Simulation summary

With DFT-PBE, we obtain for Ti3TaSi8 (space group Cm, #8) an E_f of -0.50 eV atom⁻¹.

With HSE06@PBE, we obtain for Mg7ZnO8 (space group Cmmm) a computed E_g (direct) of 6.233 eV.

With rVV10, we obtain for TaNbC2 (space group Imma) (remark: doubtful: it includes the strain energy of another functional's geometry) an energy relative to the R-3m ordering of 2.479 meV per atom.

Calculations on V3W (space group Fm-3m, #225) with DFT-PBEsol yield an electronic DOS in a window of about ±0.2 eV centered on the Fermi energy of 1.352 states/eV per atom and a mean carrier speed at the Fermi energy of 4.444 10⁵ m/s.

With PET-OMAD-S (machine-learned potential), we obtain for GaAl2BN4 (space group P3m1, #156) a c44 of 100.6 GPa.

Calculations on AuCoSe2 (space group Amm2) with SevenNet-0 (machine-learned potential) (remark: doubtful: it relaxed to a cell whose proportions differ from the given one's by over 8%; without LO-TO splitting) yield an ω_max(Γ) of 297 cm⁻¹.

Calculations on YInN2 (space group P4/mmm, #123) with DFT-PBE yield a c44 of 104.4 GPa.

With PET-OMAD-S (machine-learned potential), we obtain for Cr3Si (trichromium silicide) (space group Pm-3n, #223) (under biaxial strain of -1.2% in the (111) plane) an energy relative to the unstrained structure of 4.905 meV per atom and an average in-plane normal stress (+ tensile, − compressive) of -6.008 GPa.

With BLYP, we obtain for cubic SrRuO3 (space group Pm-3m) (remark: doubtful) a mean atomic volume of 13.0 Å^3/atom. Measurements on SrRuO3 (Pnma) find a volume of 12.08 Å³/atom (diffraction).

Calculations on perovskite YGaO3 (space group Pnma) with r2SCAN+rVV10 yield a harmonic mean of the directional hole effective masses of 1.208 m0.

Calculations on In4Al2N5P (space group P3m1, #156) with MACE-MPA-0 (machine-learned potential) yield a mean atomic volume of 15.7 Å^3/atom.

With SevenNet-0 (machine-learned potential), we obtain for SrZn2P2 (space group P-3m1, #164) a mean atomic volume of 20.9 Å^3/atom.

Calculations on 2H-tungsten(IV) sulfide with DFT (LDA) yield a m_e* of 0.48 m0.

Calculations on Sn2GeS3 (space group P-3m1, #164) with PET-OMAD-S (machine-learned potential) (remark: without LO-TO splitting) yield an ω_max(Γ) of 224 cm⁻¹.

With DFT-r2SCAN, we obtain for NbSSe (space group R3m, #160) (remark: doubtful: it includes the strain energy of another functional's geometry) an E_f of -1.10 eV atom⁻¹.

Calculations on SnCdS2 (space group P-6m2, #187) with optB88-vdW yield a computed band gap E_g of 0.00 eV.

Calculations on wurtzite AlSb (space group P63mc) (-2.25% uniaxial strain along [0001], other dimensions held) with PET-OMat-S (machine-learned potential) yield a lowest zone-centre optic mode frequency (negative when imaginary) of 44.76 cm⁻¹.

With Stillinger-Weber (force field), we obtain for CdZnSe2 (space group R3m) (+3% biaxial strain in the (0001) plane, other dimensions held) an energy relative to the unstrained structure of 20.95 meV per atom and an average in-plane normal stress (+ tensile, − compressive) of 4.229 GPa.

Calculations on ordered In0.5Al1.5O3 (space group Cm, #8) (under biaxial strain of -1% in the (001) plane) with PBE+D3(BJ) yield a harmonic mean of the directional hole effective masses of 2.463 m0, an energy relative to the unstrained structure of 1.721 meV per atom and an average in-plane normal stress (+ tensile, − compressive) of -2.513 GPa.

Calculations on Zr2Mo2InTe8 (space group Imm2) (+0.5% biaxial strain in the (001) plane) with DFT-PBE yield a mean atomic volume of 29.2 Å^3/atom.

Calculations on In2GaSb2Bi (space group Cm) with revPBE+D3(BJ) (remark: doubtful: the pseudopotential, basis or grid may have caused an error) yield a lowest zone-centre optic mode frequency (negative when imaginary) of 27.67 cm⁻¹.

Calculations on Zn5Se2Te3 (space group R3m) with DFT-PBE yield an E_f of -0.62 eV atom⁻¹.

With DFT (LDA), we obtain for CoNi2Si6 (space group Immm, #71) a mean atomic volume of 12.5 Å^3/atom.

With MACE-MPA-0 (machine-learned potential), we obtain for HfWS8 (space group P422) a lowest zone-centre optic mode frequency (negative when imaginary) of 97.99 cm⁻¹.